First-principles data

We ran optB88-vdW on CuTaS3 in Pnma (+2% biaxial strain in the (001) plane) and found that its calculated E_gap is 0.5 eV. Experimentally, CuTaS3 (Pnma) has an optical gap of 1.0 eV (roughly, at an unstated temperature, by diffuse reflectance, on a powder).
When Mg2HfTiO6 in P4/mmm is calculated with MACE-MPA-0 (machine-learned potential) (remark: without LO-TO splitting), the top zone-centre optical mode is 848 cm-1.
When PtSTe in Cm (-1.5% strain applied along the [010] axis) is calculated with DFT-PBEsol, the longest center-to-vertex distance in the Te coordination polyhedron is 2.669 angstrom and the mean transverse strain ε_trans is 0.794 %.
When Al4P3As in R3m is calculated with DFT-PBEsol, the directional harmonic mean hole mass ⟨1/m_h*⟩⁻¹ is 0.384 mₑ.
We ran DFT (r2SCAN) on MoIr in P-3m1 and found that its unit-cell edge length a is 2.746 angstrom, its c is 18.50 angstrom, its calculated density is 15.84 g/cm3, its mean NN distance is 2.708 angstrom and its shortest Ir–X distance (X any atom) is 2.681 angstrom.
When Ge5Si3 in P3m1 (-0.8% strain applied along the [11-20] axis) is calculated with GFN1-xTB (tight binding) (remark: without LO-TO splitting), the top zone-centre optical mode is 435 cm-1.
When Mg3Se2Te in P63mc is calculated with DFT-PBEsol, the directional harmonic mean hole mass ⟨1/m_h*⟩⁻¹ is 0.532 mₑ.
We ran PET-MAD-S 1.6 (machine-learned potential) on HfTi2Nb2N5 in R-3m (-1.2% strain applied along the [11-20] axis) and found that its volume is 10 Å³/atom.
When zinc-blende mercuric selenide in F-43m is calculated with hybrid DFT (HSE06), the calculated E_gap is 0.0 eV. As measured, HgSe (F-43m) has a band gap of 0.0 eV (zero-gap material).
We ran vdW-DF-C09 on Ta2NbV3N6 in P-6 ((0001) in-plane biaxial strain of +3%, no out-of-plane cell relaxation) (remark: doubtful: the average over energy may be far from the value at the Fermi level itself, and can even change the other way) and found that its average DOS within approximately ±0.4 eV of the Fermi level is 0.253 states/eV per atom.
We ran HSE06@PBE on NaCaP in P-62m and found that its calculated E_g^dir is 2.217 eV.
We ran DFT-PBE on Sc2GaN3 in Immm (at 5 gigapascals) and found that its volume is 11 Å³/atom.